Calculations on Cr10SnGe (space group Cmmm) (1/1 superlattice) with PET-OMat-S (machine-learned potential) yield a volume of 12.4 Å³/atom.

Calculations on Ti4Fe3Ir (space group P4/mmm) with DFT (PBEsol) yield a volume of 13.0 Å³/atom.

Calculations on Sc4CoZnAlGa (space group R-3m) (2/2 superlattice) with SevenNet-0 (machine-learned potential) yield a volume of 18.0 Å³/atom.

Calculations on copper(II) oxide (CuO) (space group P4_2/mmc) with hybrid DFT (HSE06) yield a volume of 10.9 Å³/atom. In the lab, CuO (C2/c) shows a volume of 10.11 Å³/atom (diffraction).